Calculated properties

r²SCAN run on CoNi2Si6 (100) surface in I4/mmm, thickness t = 5.7 Å finished: vacuum work function = 5.07 eV
revPBE+D3(BJ) run on SrCdSi3 (100) surface in I4mm, thickness t = 9.3 Å finished: vacuum work function = 3.41 eV
PBE+rVV10L run on lanthanum dodecaboride (001) surface in Fm-3m, thickness t = 3.8 Å finished: vacuum work function = 4.95 eV
PBEsol run on Pd5Cu2 (100) surface in C2/m, thickness t = 16.4 Å finished: vacuum work function = 4.99 eV
r2SCAN+rVV10 run on rutile molybdenum(IV) oxide (001) surface in P42/mnm, thickness t = 5.4 Å finished: vacuum work function = 4.41 eV; vs lab value: MoO2 (P21/c): work function = 5.9 eV (photoemission spectroscopy)
revPBE run on tungsten diphosphide (010) surface in Cmc21, thickness t = 16.7 Å finished: vacuum work function = 4.74 eV
revPBE+D3(BJ) run on CaC2-type lutetium dicarbide (100) surface in I4/mmm, thickness t = 7.0 Å finished: vacuum work function = 3.32 eV
PBEsol run on HfZr3Sn4Se16, sheet finished: vacuum work function = 5.88 eV
PBE run on TaTiC2 (110) surface in P4/mmm, thickness t = 6.6 Å finished: vacuum work function = 3.68 eV
PBE run on ordered Hf0.5Ti0.5N (001) surface in Pmmn, thickness t = 10.5 Å finished: vacuum work function = 3.73 eV
PBE run on FeIr3 (111) surface in Pm-3m, thickness t = 8.7 Å (remark: doubtful) finished: vacuum work function = 5.41 eV
AM05 run on Ni2InSb (100) surface in Pmn21, thickness t = 5.7 Å finished: vacuum work function = 4.31 eV
PBEsol run on delta-WN in P-6m2, (11-20) surface, 5.7 Å film finished: vacuum work function = 4.55 eV; vs lab value: WN (phase not stated): work function = 5 eV (capacitor top electrode material)
PBE+D3(BJ) run on molybdenum(IV) telluride in P21/m, sheet, 2-layer finished: vacuum work function = 4.42 eV; vs lab value: MoTe2 (1T' (monoclinic), P21/m): work function = 4.5 eV (film, UPS)
r2SCAN+D3(BJ)-ATM run on C54 titanium digermanide (100) surface, thickness t = 6.2 Å finished: vacuum work function = 4.10 eV
PBEsol run on Ta2GaC MAX phase (10-10) surface, thickness t = 10.7 Å finished: vacuum work function = 4.28 eV
vdW-DF-cx run on Co2PdNi2 (110) surface in I4mm, thickness t = 7.1 Å finished: vacuum work function = 4.75 eV
PBEsol run on AuAg3 (0001) surface in P63/mmc, thickness t = 9.4 Å finished: vacuum work function = 4.61 eV
LDA run on ScSbSe2Te in R3m, sheet, 3-layer (remark: doubtful) finished: vacuum work function = 5.92 eV
PBE run on PtCuSn2 (010) surface in Pnnm, thickness t = 10.7 Å finished: vacuum work function = 4.37 eV
r2SCAN+D3(BJ)-ATM run on Nb2MoN3 (100) surface in Cmcm, thickness t = 13.1 Å finished: vacuum work function = 3.89 eV
HSE03 run on NbWTe4, sheet (remark: doubtful: this k-mesh is coarse for a metal) finished: vacuum work function = 5.13 eV
PBE+D3 run on AgInSn (010) surface in Amm2, thickness t = 8.7 Å finished: vacuum work function = 4.13 eV
PBEsol+D3 run on Cu3Bi2 in P-3m1, sheet, 2-layer finished: vacuum work function = 4.18 eV
HSE06 run on elemental chromium, (111) film, thickness ~7 Å, Mo replacing the outermost Cr atoms finished: vacuum work function = 3.44 eV
PBE+D3(BJ) run on rhombohedral Sb in R-3m, (0001) surface, 11.1 Å film finished: vacuum work function = 4.39 eV; vs lab value: Sb (rhombohedral, R-3m): work function = 4.55 eV
PBEsol run on Ti2MoSi6 in C222, (001) surface, 19.4 Å film finished: vacuum work function = 3.76 eV
PBE+D3 run on ordered Ge0.5Si0.5P, Se_P center (site 5 of 6) in a sheet, with 16.7% selenium (remark: doubtful) finished: vacuum work function = 4.14 eV
PBE run on NbMo, (010) film, approx. thickness: 9 Å, orientation: {110} (parent cubic basis), substitution: Re for outermost Mo finished: vacuum work function = 4.54 eV
PBEsol run on ordered Ta0.5Nb0.5N (10-10) surface in P-3m1, thickness t = 10.1 Å finished: vacuum work function = 3.29 eV
WC run on fluorite-type PtIn2 (111) surface, thickness t = 14.9 Å finished: vacuum work function = 4.18 eV
LDA run on W2MoS4Se2, Sb_Se center (next to 2 Mo and 1 W) in a sheet, 1 of 6 replaced (remark: doubtful) finished: vacuum work function = 5.94 eV